formula  symmetry  theory  cell volume per atom [Å^3/atom]  experiment
Ti3Cu4Al2  P63/mcm  r²SCAN  14.2  -
NdRh2P2  P4/nmm  r²SCAN  16.5  -
NbMnCo2  Fm-3m  r²SCAN  13.3  -
orthorhombic Sr₂BN₂F  Pnma, orthorhombic  HSE06  16.4  volume = 16.40 Å³/atom (diffraction)
triclinic Cu₂InAlSeS₃  P1, triclinic  r2SCAN+rVV10  20.3  -
monoclinic SnGe₄O₉  C2, monoclinic  r²SCAN  12.8  -
rhombohedral Dy₃Hg₄Cd  R3̄m, rhombohedral  r2SCAN+rVV10  23.6  -
LiTa3O8  C2/c  HSE06  11.5  volume = 11.41 Å³/atom (diffraction)
orthorhombic Mg₂IrGa₃  Cmcm, orthorhombic  r²SCAN  16.3  -
tetragonal MgHg₃Te₄  I4̄2m, tetragonal  r2SCAN+rVV10  34.4  -
cubic BaTiO3  Pm-3m  HSE06  12.6  volume = 13.61 Å³/atom (diffraction)
Hg4BeSe5  I-4  HSE06  26.3  -
La27CrIr17  P1  r²SCAN  27.0  -
TiW3B4  Amm2  r²SCAN  10.3  -
Pt11CuGe24  P2/m  r²SCAN  17.6  -
cubic CsIr₂O₆  Fd3̄m, cubic  PBEsol  14.3  -
cubic Fe₇Ir  Im3̄m, cubic  r²SCAN  12.2  -
eta-Hf₃N₂  R3̄m, rhombohedral  r²SCAN  13.9  -
Ba2Ni2Rh  P-3m1  r²SCAN  29.5  -
orthorhombic La₆InSi₂  Immm, orthorhombic  r²SCAN  31.5  -
BaBe2Si2O7  Pmn21  r2SCAN+rVV10  11.0  volume = 11.16 Å³/atom (293 K, diffraction)
monoclinic K₂Ag₄S₃  C2/m, monoclinic  r²SCAN  22.9  volume = 22.82 Å³/atom (diffraction)
rhombohedral GdY₂Ni₉  R3̄m, rhombohedral  r²SCAN  14.2  -
rhombohedral LaY  R3m, rhombohedral  r²SCAN  35.7  -